Calculated properties

formula, space group, case, functional, remark, result, experiment
U₂Mn₃Si, P6₃/mmc, -, DFT (r2SCAN), -, density 11.83 g/cm³; energy above competing phases 9 meV/atom; cohesive energy 4.45 eV/atom; states at Fermi level 1.11 per eV per atom, -
KTiF₃, Pm3̄m, -, r2SCAN+rVV10, -, magnetic moment 0.00 μB per atom, -
Zr3P, Pnma, -, DFT (r2SCAN), -, volume 19.9 Å³ per atom, -
K6Pr4Te5, P-3m1, -, DFT (r2SCAN), 4f moments left out, magnetic moment 0.00 μB per atom, -
trigonal lithium potassium sulfate, -, -, DFT (r2SCAN), -, formation energy -2.05 eV per atom, -
Y₃Pt, Pnma, -, DFT (r2SCAN), -, largest atomic moment 0.06 μB; magnetisation 0.06 T; size of the spin polarisation at Fermi level 15 %; lead of parallel spins over the best other order 8 meV per magnetic atom, -
La₂AgO₄, I4/mmm, -, DFT (r2SCAN), -, energy to give off O2 1.44 eV per molecule; mass that the first step gives off as O2 3.6 %, -
KLaFe2O5, P4/mmm, -, r2SCAN+U, -, formation energy -2.35 eV per atom, -
chalcopyrite silver aluminum telluride, -, -, "r2SCAN, on the structure from r2SCAN+rVV10, of the electrons alone", -, refractive index in r2SCAN 2.760; birefringence in r2SCAN 0.032, -
spinel manganese orthostannate, -, -, r2SCAN+U, -, volume 12.4 Å³ per atom, -
beta-MnS, F-43m, transition: Néel, "r2SCAN+rVV10 fit to orders, Monte Carlo", -, Néel temperature by the fit to orders 197 K, Néel temperature 110 K (β)
NiAs-type molybdenum mononitride, P6₃/mmc, -, DFT (LDA), -, magnetic moment 0.00 μB per atom, -
AlReO₄, P2/c, -, DFT (r2SCAN), -, magnetic moment 0.00 μB per atom, -
Li3Co4Cr3O10, C2, -, r2SCAN+U, -, density 5.26 g/cm³; energy above competing phases 35 meV/atom, -
LiYb₂MgSn₂, P6̄m2, -, DFT (r2SCAN), -, volume 24.6 Å³ per atom, -
Na₂FeCl₄, Pbam, -, r2SCAN+U, -, theoretical least direct gap 3.51 eV, -
Rb₂Li₂GeO₄, P1̄, -, an optimally tuned hybrid (PBE-based), -, tuned share of exact exchange at short range 29.2 %; spread of the Wannier function that it's tuned on 1.96 Å², -
ZnCoFe₄O₈, F4̄3m, -, r2SCAN+U, -, magnetic moment 1.21 μB per atom, "Co0.5Zn0.5Fe2O4 (alloy, Fd-3m): saturation moment per atom 0.8286 μB (nanostructure, 4 K, VSM to 10 T)"
Cs₂Pt₃Se₄, R3̄m, -, DD-r2SCANH with spin-orbit coupling, -, excess of the least direct gap over the band gap by DD-r2SCANH 0.13 eV, -
BaVN₂I, C222₁, -, r2SCAN+rVV10, -, volume 22.4 Å³ per atom, -
ScNiAs, R3m, -, DFT (r2SCAN), -, magnetic moment 0.00 μB per atom, -
CsTl₂CuF₅, P4/mbm, -, DFT (r2SCAN), -, theoretical band gap 1.55 eV, -
Cs₂AgMnF₆, P4₂/mnm, -, DFT (r2SCAN), -, density 5.18 g/cm³; cohesive energy 3.94 eV/atom, -
EuIrGaSn, Amm2, -, DFT (LDA), -, formation energy -0.65 eV per atom, -